{"formula": "antifluorite lithium sulfide", "case": "-1.5% equibiaxial strain in (110)", "xc": "GGA-PBEsol", "remark": "doubtful", "nearest-neighbor distance averaged over all atoms [Å]": 2.415, "shortest Li–neighbor distance in the first coordination shell [Å]": 2.415, "maximum distance from Li to its first-shell neighbors [Å]": 2.441}
{"formula": "K4HgP2", "sg": "R-3m", "xc": "PBE0@PBE", "theoretical electronic band gap [eV]": 2.3}
{"formula": "sodium indate (NaInO2)", "sg": "R-3m", "xc": "GGA-PBEsol", "Hill shear modulus [GPa]": 58.17, "modulus of elasticity (Hill average) [GPa]": 145.8, "elastic constant C11 [GPa]": 221.2, "elastic constant C12 [GPa]": 74.92, "elastic constant C13 [GPa]": 44.76}
{"formula": "antifluorite Rb2S", "sg": "Fm-3m", "case": "+2.25% uniaxial strain along [001]", "xc": "r²SCAN", "crystallographic density D_x [g/cm3]": 2.842, "nearest-neighbor distance averaged over all atoms [Å]": 3.378, "shortest S–neighbor distance in the first coordination shell [Å]": 3.378, "maximum distance from S to its first-shell neighbors [Å]": 3.378, "mean lateral strain ε_lat [%]": -0.606, "observed": "unstrained Rb2S (Fm-3m): density 2.913 g/cm³"}
{"formula": "L12 lanthanum tristannide", "xc": "r²SCAN", "formation energy [eV per atom]": -0.6, "observed": "formation enthalpy -242.8 kJ/mol (powder, direct calorimetry)"}
{"formula": "MgZn2Se3", "sg": "I-4m2", "xc": "PET-OMAD-S (machine-learned potential)", "volume per atom [Å^3/atom]": 24}
{"formula": "delafossite silver indium oxide", "case": "biaxially strained by +1% in the (0001) plane, cell otherwise fixed", "xc": "SCAN", "E_strained − E_unstrained [meV per atom]": 1.392, "mean in-plane stress σ_∥ (positive = tensile) [GPa]": 2.508}
{"formula": "L12 YPd3", "xc": "WC", "theoretical electronic band gap [eV]": 0.0, "observed": "band gap 0 eV (a metal, no gap)"}
{"formula": "rock-salt NbC", "sg": "Fm-3m", "case": "at 2 GPa", "xc": "PET-OMAD-S (machine-learned potential)", "incompressibility [GPa]": 273, "observed": "NbC (NaCl type, Fm-3m) at ambient pressure: bulk modulus 311 GPa"}
{"formula": "ZrCO4", "sg": "I4_1/amd", "xc": "GGA-PBEsol", "remark": "doubtful", "conduction-band effective mass [m_0]": 3.14}
{"formula": "beta-sodium azide", "xc": "r²SCAN", "unit cell dimension a [Å]": 3.587, "lattice constant c [Å]": 15.27, "crystallographic density D_x [g/cm3]": 1.903, "nearest-neighbor distance averaged over all atoms [Å]": 1.505, "shortest N–neighbor distance in the first coordination shell [Å]": 1.179, "maximum distance from N to its first-shell neighbors [Å]": 1.179, "observed": "a = 3.646, c = 15.223 Å (β, single crystal, X-ray diffraction), density 1.846 g/cm³ (F5_1, trigonal)"}
{"formula": "SrWS4", "sg": "I41/a", "xc": "GGA-PBE", "remark": "without LO-TO splitting", "maximum zone-center phonon frequency (no LO-TO splitting) [1/cm]": 464}
{"formula": "cadmium chloride (CdCl2)", "sg": "Pnnm", "xc": "PET-OMAD-S (machine-learned potential)", "remark": "without LO-TO splitting", "maximum zone-center phonon frequency (no LO-TO splitting) [1/cm]": 273}
{"formula": "TiAgAl2", "sg": "P3m1", "xc": "r²SCAN", "volume per atom [Å^3/atom]": 16}
{"formula": "Ga2CS", "sg": "P6_3/mmc", "xc": "GGA-PBEsol", "crystallographic density D_x [g/cm3]": 5.877, "nearest-neighbor distance averaged over all atoms [Å]": 2.271, "unit cell dimension a [Å]": 3.274, "lattice constant c [Å]": 11.17, "mean distance d_avg of the 3 nearest atoms from the Ga site [Å]": 2.179}
{"formula": "AlCu", "sg": "P4/mmm", "xc": "PET-OMAD-S (machine-learned potential)", "volume per atom [Å^3/atom]": 13, "observed": "AlCu (C2/m): volume 14.03 Å³/atom (diffraction)"}
{"formula": "Ti3NbN4", "sg": "P4/mmm", "xc": "GGA-PBEsol", "formation energy [eV per atom]": -1.7}
{"formula": "Pb4Se3S", "sg": "Pm-3m", "xc": "GGA-PBEsol", "Hill shear modulus [GPa]": 30.00, "modulus of elasticity (Hill average) [GPa]": 76.16, "Γ-point frequency of the computational cell's topmost phonon branch [1/cm]": 97.58, "mixing energy relative to PbSe and PbS in the Fm-3m structure [meV per atom]": 9.492, "Hill-averaged Poisson ratio": 0.269, "longitudinal wave velocity of the polycrystalline aggregate [km/s]": 3.407}
{"formula": "cubic cesium cadmium chloride", "sg": "Pm-3m", "case": "at 1.5 GPa", "xc": "PBE0", "theoretical minimum direct energy gap [eV]": 4.257, "observed": "CsCdCl3 (P63/mmc) at ambient pressure: optical gap 4.75 eV (optical absorption)"}
{"formula": "HfMoN2", "sg": "P-6m2", "xc": "r²SCAN", "remark": "doubtful", "phonon-limited basal-plane resistivity at 300 K [uOhm cm]": 124.9, "e-ph resistivity at 300 K (I ∥ c) [uOhm cm]": 172.6, "λ_e-ph": 1.667, "electronic mean free path ℓ at 300 K [nm]": 1.065}
{"formula": "2H-tin disulfide", "sg": "P-3m1", "xc": "r2SCAN+D3(BJ)", "volume per atom [Å^3/atom]": 23}
{"formula": "antifluorite potassium selenide", "sg": "Fm-3m", "case": "at 2 GPa", "xc": "HSE06", "theoretical minimum direct energy gap [eV]": 3.458}
{"formula": "CsCl-type PdCu", "case": "at 10 GPa", "xc": "GGA-PBEsol", "resistivity ρ at 300 K [uOhm cm]": 4, "observed": "PdCu (Pm-3m) at ambient pressure: resistivity 5.48 μΩ cm (polycrystal, 295 K, resistometry)"}
{"formula": "Li2PdAl", "sg": "F-43m", "xc": "PET-OMAD-S (machine-learned potential)", "incompressibility [GPa]": 71}
{"formula": "Al3PAs2", "sg": "I-4m2", "xc": "r²SCAN", "remark": "doubtful", "conduction-band effective mass [m_0]": 0.32}
{"formula": "Ag2In", "sg": "R-3m", "xc": "r²SCAN", "mean Fermi velocity ⟨v_F⟩ [10⁵ m/s]": 12.18, "orientationally averaged unscreened plasma frequency [eV]": 8.808, "ab-plane unscreened plasma frequency [eV]": 9.037, "c-axis Drude plasma frequency [eV]": 8.329, "⟨ρλ⟩ (orientational average) [10⁻¹⁶ Ω m²]": 8.703, "basal-plane ρλ [10⁻¹⁶ Ω m²]": 8.111}
{"formula": "TiNbMoRh", "sg": "F-43m", "xc": "GGA-PBEsol", "remark": "without LO-TO splitting", "maximum zone-center phonon frequency (no LO-TO splitting) [1/cm]": 242}
{"formula": "hcp scandium", "sg": "P6_3/mmc", "case": "uniaxial strain ε = -3% along [0001]", "xc": "GGA-PBEsol", "resistivity ρ at 300 K [uOhm cm]": 36, "observed": "unstrained Sc (P63/mmc): resistivity 61 μΩ cm (295 K)"}
{"formula": "hcp rhenium", "xc": "GGA-PBEsol", "remark": "without LO-TO splitting", "maximum zone-center phonon frequency (no LO-TO splitting) [1/cm]": 116}
{"formula": "beta-H2CdO2", "case": "biaxially strained by +2% in the (0001) plane, cell otherwise fixed", "xc": "PBEsol+D3(BJ)", "theoretical minimum direct energy gap [eV]": 1.863}
{"formula": "L12 ScPt3", "sg": "Pm-3m", "xc": "LDA (VWN)", "density of states within about 0.2 eV of the Fermi energy [states/eV per atom]": 0.662, "mean Fermi velocity ⟨v_F⟩ [10⁵ m/s]": 4.004}
{"formula": "Ta3Ru2Al", "sg": "P4/mmm", "xc": "GGA-PBE", "density of states within about 0.2 eV of the Fermi energy [states/eV per atom]": 0.690}